Simulation summary

Crystal; Symmetry; Case; Method; Computed band gap Eg [eV]; experiment
AgCuTeO4; I-4; -; GGA-PBEsol; 0.00; -
LaZrN2; #123; -; r2SCAN+rVV10; 0.00; -
V3Co2Pt; #123; fixed V3Rh2Pt cell; HSE06 hybrid DFT; 0.00; -
Sb8Se9; #166; -; HSE06 hybrid DFT; 0.00; -
WCoPt6; #69; fixed WCoNi6 cell; r2SCAN meta-GGA; 0.00; -
Zr2Nb2Ge3; #12; -; WC; 0.00; -
BaSiO3; P212121; -3.6% biaxial strain in the (100) plane, other dimensions held; GLLB-SC; 8.96; -
CuGaSi2O6; #146; (0001)-plane biaxial strain: +1%; HSE06 hybrid DFT; 2.31; -
SO4; #15; -; r2SCAN+D3(BJ); 0.60; -
PdS; P63/mmc; -1% biaxial strain in the (0001) plane; DFT-LDA; 0.00; unstrained PdS (P42/m): band gap = 1.6 eV
GeSeTe; -; two-dimensional crystal, under an in-plane biaxial strain of +1%; HSE06 hybrid DFT; 0.00; -
orthorhombic AgCNS; -; -; TM; 2.37; AgCNS (C2/c): band gap = 3.4 eV (powder, nanostructure, diffuse reflectance)